Simulation summary

Q: What does WC give for cubic Pt7Au (Fm-3m, No. 225)?
A: The cell volume per atom is 15.4 A^3/atom.

Q: What does TM give for cubic MgAg2In (Fm-3m, No. 225)?
A: The cell volume per atom is 18.3 A^3/atom.

Task: estimate the DFT (PBEsol) result for tetragonal Zr8AgAuGa2 (P422, No. 89).
Answer: cell volume per atom 20.1 A^3/atom

Q: What does BEEF-vdW give for cubic LiSr4B3N6 (Im-3m, No. 229)?
A: The cell volume per atom is 15.2 A^3/atom.
When it is measured, the volume is 14.80 Å³/atom (diffraction).

Q: What does rSCAN give for tetragonal Sc2SbTe (P4/mmm, No. 123)?
A: The cell volume per atom is 25.3 A^3/atom.

Q: What does HSEsol give for L12 CrPt3 (Pm-3m, No. 221)?
A: The cell volume per atom is 14.4 A^3/atom.
Measurements on it find a volume of 14.52 Å³/atom (diffraction).

Q: What does r2SCAN meta-GGA give for Ba2Al3Si (P-6m2)?
A: The cell volume per atom is 29.7 A^3/atom.

Q: What does PET-OMat-S (machine-learned potential) give for orthorhombic C2A (Ima2, No. 46)?
A: The cell volume per atom is 11.6 A^3/atom.

Task: estimate the r²SCAN0+SOC result for rhombohedral Cd4S2SeTe (R3m, No. 160) (+0.75% uniaxial strain along [1-100]).
Answer: cell volume per atom 28.2 A^3/atom

Q: What does PET-MAD-S 1.6 (machine-learned potential) give for trigonal SnSi11 (P3m1, No. 156)?
A: The cell volume per atom is 21.3 A^3/atom.

Q: What does HSE06 hybrid DFT give for tetragonal Ga4As3Sb (I-42m, No. 121)?
A: The cell volume per atom is 24.3 A^3/atom.

Task: estimate the DFT-LDA result for CuAlSnSe4 (I-4).
Answer: cell volume per atom 23.5 A^3/atom

Task: estimate the PET-OMAD-S (machine-learned potential) result for cubic La3ScO (Pm-3m, No. 221).
Answer: cell volume per atom 26.1 A^3/atom

Q: What does HSE06 hybrid DFT give for rhombohedral Zr4Cr (R-3m, No. 166)?
A: The cell volume per atom is 20.5 A^3/atom.

Task: estimate the r2SCAN meta-GGA result for trigonal In4P2AsSb (P3m1, No. 156) (at 4 GPa).
Answer: cell volume per atom 27.0 A^3/atom

Q: What does r2SCAN meta-GGA give for rhombohedral CdScAsSe (R3m, No. 160)?
A: The cell volume per atom is 28.5 A^3/atom.

Task: estimate the HSE06 hybrid DFT result for tetragonal CaPdNiP2 (I-4m2, No. 119) (+3.6% uniaxial strain along [001]).
Answer: cell volume per atom 15.6 A^3/atom

Task: estimate the DFT (PBEsol) result for trigonal SrMg2AsP (P-3m1, No. 164) (2 + 2 superlattice).
Answer: cell volume per atom 23.7 A^3/atom

Task: estimate the r2SCAN meta-GGA result for orthorhombic Cs2AuAs (Cmcm, No. 63).
Answer: cell volume per atom 37.0 A^3/atom

Task: estimate the HISS result for orthorhombic Ba2Pd3 (Immm, No. 71).
Answer: cell volume per atom 25.8 A^3/atom

Task: estimate the r2SCAN meta-GGA result for Sn5HgSe6 (C2/m).
Answer: cell volume per atom 26.6 A^3/atom

Task: estimate the r2SCAN meta-GGA result for MnP-type nickel monosilicide (-3% uniaxial strain along [001]).
Answer: cell volume per atom 11.8 A^3/atom
In the lab, unstrained NiSi (Pnma) shows a volume of 12.15 Å³/atom (diffraction).

Task: estimate the r2SCAN meta-GGA result for cubic Ti3Ga (Pm-3n, No. 223).
Answer: cell volume per atom 16.2 A^3/atom
Experimentally, Ti3Ga (P63/mmc) has a volume of 16.54 Å³/atom (diffraction).

Q: What does PET-OMAD-S+D3(BJ) (machine-learned potential) give for Sc5YO9 (P3m1)?
A: The cell volume per atom is 11.0 A^3/atom.